DFT results

Formula  Symmetry  Case  measured  Method  Remark  Average volume per atom [Å^3/atom]
rhombohedral barium bismuth tantalum oxide Ba2BiTaO6  R-3, #148  under biaxial strain of +1% in the (0001) plane  -  GGA-PBEsol  -  16
wurtzite zinc oxide  P6_3mc, #186  -1% uniaxial strain parallel to [11-20]  unstrained ZnO (P63mc): volume 11.90 Å³/atom (293 K, diffraction)  PET-MAD-S 1.6 (machine-learned potential)  -  12
orthorhombic Sn2SbVO6  Pmm2, #25  -  -  GGA-PBEsol  -  14
trigonal Zn6SeTe5  P3m1, #156  -1% uniaxial strain parallel to [1-100]  -  PET-OMAD-S+D3(BJ) (machine-learned potential)  -  26
trigonal zirconium tungsten aluminum carbide Zr3W3Al2C4  P-3m1, #164  -  -  GGA-PBE  -  14
rhombohedral Sn2SSe  R-3m, #166  -  -  PW91  -  27
orthorhombic intermetallic MnCoNi6  Pmm2, #25  -  -  PET-OMat-S (machine-learned potential)  -  11
NaBi2  Fd-3m  -  -  r²SCAN  -  34
rhombohedral gallium aluminum oxide GaAlO3  R3, #146  -  -  MACE-MPA-0+D3(BJ) (machine-learned potential)  -  9
rhombohedral Cd3ZnS2Se2  R3m, #160  under biaxial strain of -1.5% in the (11-20) plane  -  Stillinger-Weber (force field)  -  24
monoclinic chromium tungsten molybdenum nitride Cr3WMo2N6  Cm, #8  -2% uniaxial strain parallel to [010]  -  SevenNet-l3i5 (machine-learned potential)  -  9
cubic iron germanium sulfide  Fd-3m, #227  under biaxial strain of +0.8% in the (001) plane  -  GGA-PBEsol  -  16
SrCaCd4Bi4  P2/m  +1.5% biaxial strain in the (001) plane  -  PET-MAD-S 1.6 (machine-learned potential)  -  33
ZrVN2  P4/mmm  +2.25% uniaxial strain along [110]  -  GGA-PBEsol  -  11
hexagonal Mo2S3Te  P-6m2, #187  under biaxial strain of +1% in the (0001) plane  -  LDA  -  19
cubic iridium manganese nitride IrMn3N  Pm-3m, #221  -  volume 11.98 Å³/atom (diffraction)  GGA-PBEsol  doubtful  10